AgAu2CsSe2 (C2/m) was studied in r2SCAN meta-GGA, where its ε_s equals 7.5.
Cs4AuLiAs2 (C2/m) was studied in DFT (PBEsol) (remark: doubtful), where its ε_s equals 14.5.
Within DFT (PBEsol), BaAl2O4 (Ama2) is found to have an ε_s of 10.8.
BGaLi2Se4 (I-4) (at the lattice parameters of Li2GaBS4) was studied in r2SCAN meta-GGA, where its ε_s equals 7.5.
Within DFT (PBEsol), Bi2Ca3H3SbZn3 (R3) (remark: doubtful) is found to have an ε_s of 25.2.
Within DFT (PBEsol), SrSiO3 (Pm-3m) (at 5 GPa) is found to have an ε_s of 17.6. In the lab, SrSiO3 (C2/c) at ambient pressure shows a static permittivity of 7 (approximate value).
Within DFT (PBEsol), O6P2Ra (P-31m) (at the lattice parameters of RaAs2O6) is found to have an ε_s of 16.5.
Within DFT (PBEsol), BeGeNa2S4 (I-4) is found to have an ε_s of 9.5.
MgO6Zn5 (P-3m1) (under 12 GPa) was studied in r2SCAN+D3(BJ)-ATM, where its ε_s equals 15.6.
Ca2O7Ta2 (C2/m) was studied in r2SCAN meta-GGA, where its ε_s equals 9.3. In the lab, Ca2O7Ta2 (monoclinic weberite polytype) shows a static permittivity of 22.6 (ceramic, microwave frequency, corrected for porosity).
Within DFT (PBEsol), S2SeTeZn4 (I-4) (biaxial ε_∥ = +2%, (100) plane) is found to have an ε_s of 10.5.
Within DFT (PBEsol), BiSbV2O8 (P2) (+1.5% biaxial strain in the (100) plane) is found to have an ε_s of 20.6.
Within r2SCAN meta-GGA, double perovskite La2NaO6Ta is found to have an ε_s of 26.4.
AgSnGaF6 (P3) (-1.5% biaxial strain in the (0001) plane) was studied in DFT (PBEsol), where its ε_s equals 18.0.
Ba3OS2 (P-3m1) was studied in DFT (PBEsol), where its ε_s equals 41.2.
HfO6Zr2 (Cm) was studied in DFT (PBEsol), where its ε_s equals 22.6.
Be2Cd2S3Se (R3m) was studied in r2SCAN meta-GGA, where its ε_s equals 9.1.
Ag2F6RbRh (R-3) (biaxial ε_∥ = +0.8%, (11-20) plane) was studied in DFT (PBEsol), where its ε_s equals 6.8.
Ca3N2 (R-3c) was studied in r2SCAN+D4, where its ε_s equals 15.3.
AsP3Si2Sr2 (C2) was studied in r2SCAN meta-GGA, where its ε_s equals 15.8.
CGe (P42/mnm) was studied in DFT (PBEsol), where its ε_s equals 10.9.
HLuTe (P-6m2) was studied in r2SCAN+D4, where its ε_s equals 16.4.
Cl6CsMgRh (P312) was studied in r2SCAN+D3(BJ), where its ε_s equals 5.2.
CaRuCdH6 (Cm) (on the lattice of BaRuCdH6) was studied in DFT (PBEsol), where its ε_s equals 16.5.
Within r2SCAN meta-GGA, CsMgAuSeS (C2/m) is found to have an ε_s of 8.9.
Mg2P2Sr (I4/mmm) was studied in DFT (PBEsol) (remark: doubtful), where its ε_s equals 34.2.
TlBiS2 (R-3m) was studied in r2SCAN meta-GGA (remark: doubtful), where its ε_s equals 104.8.
Within DFT (PBEsol), YSc3O8 (Cm) (-1.6% biaxial strain in the (010) plane) is found to have an ε_s of 13.1.
Within r2SCAN meta-GGA, GaNaSTe (Cc) is found to have an ε_s of 9.5.
Within DFT (PBEsol), MgNa2Se4Zr (P2/m) (remark: doubtful) is found to have an ε_s of 40.1.
Within r2SCAN+D3(BJ)-ATM, titanite-type CaGe2O5 (C2/c) is found to have an ε_s of 11.3. As measured, CaGe2O5 (phase not stated) has a static permittivity of 10.9 (ceramic, at 10 GHz).
rhombohedral GaLaO3 was studied in AM05, where its ε_s equals 36.6. Measurements on GaLaO3 (Pnma) find a static permittivity of 25 (single crystal).